According to r2SCAN+rVV10, BaBr4 (space group P-1) has a magnetic moment of 0.00 μB per atom. According to HSE06, KAgSrNb6Cl18 (space group R3, No. 146) has a computed E_g^dir of 1.37 eV, a computed E_g (with SOC) of 1.37 eV, a ρ_calc of 3.57 g/cm^3 and an energy relative to competing phases of 43 meV atom⁻¹. At the r²SCAN level, the (1-11) surface of Lu8Y7TiO18(O2)7 (space group P1) (remark: may be polar) shows a specific surface energy of 1.13 J m⁻². At the HSE06+D3 level, Zn4TeSe3 (space group Pmm2, No. 25) shows a computed energy gap of 2.08 eV. According to r²SCAN, Tb2Ni2Sn(211) (space group P4/mbm, No. 127) (spin-restricted) has a work function Φ of 3.63 eV. At the r²SCAN level, Ba3Ir2Ga (space group P4/mmm) (remark: the magnetic order is undecided) shows a magnetic moment of 0.05 μB per atom. At the r²SCAN level, carbon at an interstitial site in Ca2Pd9As3 (space group C2/c, No. 15) shows a binding energy E_b of one inserted C atom of -2.42 eV, a relaxation volume of one C interstitial of 8.1 Å3 and a total magnetic moment of the cell with one extra C atom relative to the pristine cell of 0.00 μ_B. At the r²SCAN level, MgVO3(111) (space group Cmcm, No. 63) shows an IP of 4.46 eV. According to r²SCAN, antiperovskite Ca3SnO (space group Pm-3m, No. 221) has a V/N of 22.4 Å³ per atom. Experimentally, Ca3SnO (Pm-3m) has a volume of 22.59 Å³/atom (diffraction). According to r2SCAN+U, Pb5Ti5O14 (space group P1) has a ΔE_f of -2.43 eV atom⁻¹. At the r²SCAN level, Cu24PdTi4Mo3Se32 (space group I-42m, No. 121) shows a shear modulus of elasticity of 21 GPa and a tensile modulus of 53 GPa. At the r2SCAN+U level, α-Fe2O3(0001) (space group R-3c, No. 167) (on: anion) shows a H adsorption energy at an anion site of -0.86 eV.